With DFT-r2SCAN, we obtain for Zr4Rh7Ge6 [#229] a volume of 15.9 Å³/atom.

With DFT-r2SCAN, we obtain for CeOsGa [#12] an E_f of -0.49 eV/atom.

Calculations on tetragonal TlInSe2 [I4/mcm] with DFT-HSE06 yield a calculated band gap of 1.10 eV. Experimentally, it has a band gap of 1.21 eV (single crystal, indirect).

Calculations on CsH4BO4 [#82] with DFT-PBE yield a volume of 13.1 Å³/atom.

Calculations on La8Y4Pd2In3 [I4/mmm] with DFT-r2SCAN yield a magnetic moment per atom of 0.25 μB/atom.

Calculations on lambda-WFe2 with DFT-r2SCAN yield a volume of 12.9 Å³/atom.

Calculations on UGa2 [#191] with DFT-r2SCAN yield a volume of 21.3 Å³/atom. In experiments on it, the volume is 20.52 Å³/atom (diffraction).

Calculations on GdCo2IrB2 [#65] with DFT-r2SCAN yield a largest atom-resolved magnetic moment of 7.04 μ_B, a μ0M of 0.00 T, an abs(P(EF)) of 0.0 % and a magnetic energy difference ΔE = E_other − EFM (lowest-energy other order) of -23 meV per magnetic atom.

Calculations on CsUSbO6 [#74] with DFT-r2SCAN yield a calculated band gap of 1.93 eV.

Calculations on K2NiFe(CN)6 [#225] with DFT-r2SCAN (remark: the magnetic order is undecided) yield a magnetic moment per atom of 0.12 μB/atom.

With DFT-PBE, we obtain for Mn4Pt5Ga [#38] a magnetic moment per atom of 0.00 μB/atom.

With DFT-r2SCAN, we obtain for Hf2IrGe [#38] a volume of 18.4 Å³/atom.

With DFT-PBE, we obtain for LiCaBi [P-62m] a mass density of 5.29 g cm⁻³, an E_compound − E_competing phases of 3 meV/atom and an atomisation energy per atom of 2.83 eV/atom.

Calculations on VNS4 [#2] with r²SCAN+rVV10 yield an E_f of -0.54 eV/atom.

With r²SCAN+rVV10, we obtain for HBO2 [Cmc21] an energy per unit area required to peel a layer from the bulk of 72.3 meV Å⁻².

Calculations on Li3CoCr3O8 [#166] with r²SCAN+U yield a bulk modulus B0 of 123 GPa.

With diffusion Monte Carlo on cohesion (with LDA's fixed nodes, against r²SCAN+rVV10), we obtain for BaSe2 [C2/c] a cohesive energy correction ΔE_coh from diffusion quantum Monte Carlo of -0.17 eV/atom.

Calculations on Cs2KCrCl5 [I4/mcm] with DFT-PBE yield an E_f of -1.61 eV/atom.

Calculations on KTl2GaF6 [#148] with r²SCAN+rVV10 yield an E_compound − E_competing phases of -7 meV/atom.

With DFT-HSE06, we obtain for RbLuO2 [#166] a calculated minimum vertical gap between the valence and conduction bands of 5.14 eV.

With DFT-r2SCAN, we obtain for Cs2K3NaP2 [#187] an E_f of -0.32 eV/atom.

With DFT-r2SCAN, we obtain for ScUO3 [Imma] a magnetic moment per atom of 0.60 μB/atom.

Calculations on Ca2LuRh2 [Immm] with DFT-PBE yield a volume of 23.8 Å³/atom.

With DFT-r2SCAN, we obtain for IrCd2 [#63] a magnetic moment per atom of 0.00 μB/atom.

With DFT-PBE, we obtain for Pr2Mo2Si4C [Cmmm] an E_f of -0.51 eV/atom.

With r²SCAN+rVV10, we obtain for K2Te7 [#148] a calculated band gap of 0.72 eV.

Calculations on Cs2YbMgF6 [#225] with DFT-PBE yield a mass density of 5.48 g cm⁻³, an E_compound − E_competing phases of 9 meV/atom and an atomisation energy per atom of 4.40 eV/atom.

With r²SCAN+U+rVV10, we obtain for VTcBr2Cl4 [#5] an E_f of -1.11 eV/atom.

Calculations on CoMnO3 [#12] with DFT-r2SCAN yield a largest atom-resolved magnetic moment of 2.59 μ_B, a μ0M of 0.00 T, an abs(P(EF)) of 100 % and a magnetic energy difference ΔE = E_other − EFM (lowest-energy other order) of -145 meV per magnetic atom. Experiment gives CoMnO3 (ilmenite, R-3) a saturation magnetisation of 0.161 T (298 K).

Calculations on Mn2GeRuO6 [#146] with r²SCAN+U yield an E_f of -1.70 eV/atom.

With r²SCAN+rVV10, we obtain for Hf2SnN4 [#227] a magnetic moment per atom of 0.00 μB/atom.

Calculations on BiCd4O(BO3)3 [#8] with DFT-r2SCAN yield a decomposition energy per O2 released of 4.35 eV per molecule and a relative mass loss Δm/m0 for the first O2 release step of 1.7 %.